Calculated properties

We ran HSE06 hybrid DFT on tetragonal GeZn2Zr [I4/mmm] and found that its theoretical E_gap is 0.00 eV. When ScSiSe3 [R-3] is calculated with GW (G₀W₀@HSE06), the theoretical E_gap is 2.62 eV. We ran DFT (PBEsol) on monoclinic Cl2H4MgO2 [C2/m] and found that its theoretical E_gap is 5.39 eV. When rhombohedral Cl6CsLi2Rh [R-3] is calculated with HSE06 hybrid DFT, the theoretical E_gap is 3.75 eV. We ran DD-RSH-CAM on CuIrSnS4 [Imma] and found that its theoretical E_gap is 1.68 eV. We ran MVS on tetragonal BiCa2MgN [P4/mmm] and found that its theoretical E_gap is 0.00 eV. When hexagonal AlCu2GaZr2 [P-6m2] (on the lattice of Zr2Pt2GaAl) is calculated with DFT-LDA, the theoretical E_gap is 0.00 eV. We ran PBEsol+SOC on chalcopyrite AgAlS2 and found that its theoretical E_gap is 1.82 eV. Experimentally, AgAlS2 (I-42d) has a band gap of 3.13 eV (single crystal, room-temperature gap). We ran HSE06 hybrid DFT on anatase-type O2Zr and found that its theoretical E_gap is 5.52 eV. Experimentally, O2Zr (phase not stated) has a band gap of 5.8 eV (gate oxide). When KNaCu2Te2 [P-3m1] is calculated with r2SCANh, the theoretical E_gap is 1.72 eV. We ran vdW-DF-C09 on cubic VZn3 [Pm-3m] and found that its theoretical E_gap is 0.00 eV. When trigonal O6PbRu2 [P-31m] is calculated with HSE12s, the theoretical E_gap is 0.00 eV. We ran r2SCAN meta-GGA on Cd2PbSTe2 [P3m1] and found that its theoretical E_gap is 0.67 eV. When tetragonal Nb2W3Zr [P4/mmm] is calculated with SCAN+rVV10, the theoretical E_gap is 0.00 eV. When trigonal Pt2S4Se2Sn [P3m1] (+3% uniaxial strain along [1-100]) is calculated with HSE06+D3(BJ), the theoretical E_gap is 0.56 eV. When orthorhombic Ca3SSe2 [Immm] is calculated with DD-RSH-CAM, the theoretical E_gap is 3.80 eV.